{"formula": "CsCl-type rubidium bromide", "xc": "GW (G0W0 from PBE)", "computed band gap [eV]": 6.59, "measured": "RbBr (Fm-3m): optical gap 6.6 eV (lowest absorption peak)"}
{"formula": "WMoS2Se2", "sg": "Cm, monoclinic", "case": "under biaxial strain of -0.5% in the (100) plane", "xc": "PBE+D3(BJ)", "longest distance from Mo to its first shell of neighbours [Å]": 2.525, "strain normal to the (100) plane [%]": 0.189}
{"formula": "KLiNb2O6", "sg": "R3m, rhombohedral", "case": "R3m site ordering, fraction of unlike pairs = 20%", "xc": "DFT-PBE", "formation energy [eV per atom]": -2.20}
{"formula": "AlBN2", "sg": "P3m1, trigonal", "case": "under biaxial strain of -1.5% in the (0001) plane", "xc": "DFT-PBEsol", "computed band gap [eV]": 3.78}
{"formula": "Hf2Ti5IrSi8", "sg": "Pm, monoclinic", "case": "under biaxial strain of +2.4% in the (010) plane", "xc": "DFT (LDA)", "density of states within about 0.4 eV of the Fermi level [states/eV per atom]": 0.519}
{"formula": "NaLiClBr", "sg": "R3m", "xc": "HSE06@PBE", "computed band gap [eV]": 5.58}
{"formula": "Li2HCl", "sg": "R-3m, rhombohedral", "xc": "HSE06@PBE", "computed smallest direct gap [eV]": 5.129}
{"formula": "K2CdZnP2", "sg": "P-6m2, hexagonal", "xc": "rVV10", "volume [Å³ per atom]": 26.7}
{"formula": "CdZnS2", "sg": "P3m1, trigonal", "case": "-3.6% axial strain in the [1-100] direction", "xc": "HSE06@PBE", "computed smallest direct gap [eV]": 2.338}
{"formula": "Si4GeSn3", "sg": "P2, monoclinic", "case": "under biaxial strain of -1% in the (001) plane", "xc": "MACE-MPA-0 (machine-learned potential)", "energy relative to the unstrained cell [meV/atom]": 1.248, "mean in-plane stress, positive in tension [GPa]": -0.772}
{"formula": "ErPt5", "sg": "P6/mmm", "case": "-1.6% uniaxial strain along [11-20]", "xc": "DFT-PBEsol", "density of states within about 0.2 eV of the Fermi level [states/eV per atom]": 1.402, "spin polarisation near the Fermi level [%]": -52.84, "largest spin moment on one atom [μB]": 2.539, "energy relative to the unstrained cell [meV/atom]": 3.448, "uniaxial stress, positive in tension [GPa]": -4.013}
{"formula": "TlLuS2", "sg": "R-3m", "case": "-1% uniaxial strain along [0001]", "xc": "MACE-MPA-0 (machine-learned potential)", "energy relative to the unstrained cell [meV/atom]": 0.582, "uniaxial stress, positive in tension [GPa]": -0.737}